DFT results

With DFT-r2SCAN, we obtain for BiGaO3 (Cm, #8) (under an applied pressure of 6 GPa) a V/N of 12.3 Å3/atom.

In the lab, HfCo2Sn (Fm-3m) shows a volume of 15.03 Å³/atom (diffraction). Calculations on Heusler HfCo2Sn (Fm-3m) with vdW-DF-cx yield a V/N of 15.0 Å3/atom.

Calculations on InGeTe2 (R-3m, #166) ((0001) biaxial strain, ε = +1.5%) with BEEF-vdW yield a V/N of 30.6 Å3/atom.

Calculations on Sr2TeI2 (P-3m1, #164) ((0001) biaxial strain, ε = -1%) with HSE06+D3 yield a V/N of 42.7 Å3/atom.

Calculations on Nb6RhPt (Pm-3, #200) with DFT-PBEsol yield a V/N of 16.7 Å3/atom.

With PET-OMat-S (machine-learned potential), we obtain for In5N2As3 (R3m, #160) (under an applied pressure of 3 GPa) a V/N of 22.7 Å3/atom.

In the lab, CdSe (P63mc) shows a volume of 28.05 Å³/atom (diffraction). Calculations on NaCl-type CdSe with DFT-HSE06 yield a V/N of 23.0 Å3/atom.

Calculations on RbAgZnS2 (C2/c, #15) with BEEF-vdW yield a V/N of 25.4 Å3/atom.

With MACE-MPA-0 (machine-learned potential), we obtain for Sn2GeSe3 (P3m1, #156) ((11-20) biaxial strain, ε = -1.6%) a V/N of 25.4 Å3/atom.

With DFT-r2SCAN, we obtain for LaYTa2O8 (P2, #3) a V/N of 13.1 Å3/atom.

Calculations on Hg4S3Te (Amm2) with OFR2 yield a V/N of 27.9 Å3/atom.

Experimentally, Ag3AuS2 (P4132) has a volume of 19.13 Å³/atom (diffraction). Calculations on Ag3AuS2 (R-3m, #166) with DFT-r2SCAN yield a V/N of 25.5 Å3/atom.

Calculations on Ta2NbRe (Fm-3m) with DFT (LDA) yield a V/N of 16.4 Å3/atom.

Calculations on In3AlAs2Sb2 (Cmm2, #35) (under uniaxial strain of -0.5% in the [010] direction) with BEEF-vdW yield a V/N of 31.8 Å3/atom.

With DFT-HSE06, we obtain for BeCd3Te4 (P-43m) a V/N of 31.6 Å3/atom.

Calculations on TlTeS (P1) with r²SCAN+SOC yield a V/N of 31.7 Å3/atom.